Calculated properties

* RbKTe3 (Cmc21): MACE-MPA-0 (machine-learned potential) (remark: without LO-TO splitting) highest Γ-point phonon frequency 147 cm-1
* Sn2Zn3Cu (Pmm2): DFT-LDA (remark: without LO-TO splitting) highest Γ-point phonon frequency 249 cm-1
* GeSi3 (Pmn2_1), +1.5% biaxial (001) strain at constant perpendicular cell length: Tersoff (force field) (remark: without LO-TO splitting) highest Γ-point phonon frequency 504 cm-1 [experimental value: Si0.75Ge0.25 (diamond-type random alloy, Fd-3m): highest zone-centre phonon 502 cm⁻¹ (film, 300 K, Raman scattering)]
* Ir2CoRh (C2/m): SevenNet-l3i5 (machine-learned potential) (remark: not the ground state; without LO-TO splitting) highest Γ-point phonon frequency 242 cm-1
* ZrCrN2 (P-6m2): DFT (PBEsol) (remark: without LO-TO splitting) highest Γ-point phonon frequency 628 cm-1
* AlGaPSb (R3m): DFT (PBE) (remark: without LO-TO splitting) highest Γ-point phonon frequency 362 cm-1
* FeCo (P-6m2), -1.5% biaxial (0001) strain at constant perpendicular cell length: MEAM (force field) (remark: without LO-TO splitting) highest Γ-point phonon frequency 325 cm-1
* tetrataenite (FeNi), (001) plane strained biaxially by -1.5%: PET-OMat-S (machine-learned potential) (remark: without LO-TO splitting) highest Γ-point phonon frequency 289 cm-1
* ZrHfO4 (P4/mmm), at 15 GPa: DFT (PBEsol) (remark: without LO-TO splitting) highest Γ-point phonon frequency 729 cm-1
* TiWO4 (I-4m2), +2% biaxial (001) strain at constant perpendicular cell length: DFT (PBE) (remark: without LO-TO splitting) highest Γ-point phonon frequency 542 cm-1
* InGaBN3 (P3m1): SevenNet-l3i5 (machine-learned potential) (remark: without LO-TO splitting) highest Γ-point phonon frequency 1130 cm-1
* Al2YLaO6 (R32), under uniaxial strain of +3.6% in the [11-20] direction: r2SCAN+D3(BJ) (remark: without LO-TO splitting) highest Γ-point phonon frequency 759 cm-1
* Zn2NiMnTe4 (Pmm2): PET-OMat-S (machine-learned potential) (remark: without LO-TO splitting) highest Γ-point phonon frequency 203 cm-1
* Al3AsSb2 (P3m1), -3% biaxial (10-10) strain at constant perpendicular cell length: DFT (PBEsol) (remark: without LO-TO splitting) highest Γ-point phonon frequency 380 cm-1
* tin(II) iodide, ultrathin sheet, at the lattice parameters of GeI2: CHGNet 0.3.0 (machine-learned potential) (remark: without LO-TO splitting) highest Γ-point phonon frequency 95 cm-1
* WMoS4 (P-6m2), +2.4% uniaxial strain along [11-20], other dimensions held: PBE+D3(BJ) (remark: without LO-TO splitting) highest Γ-point phonon frequency 461 cm-1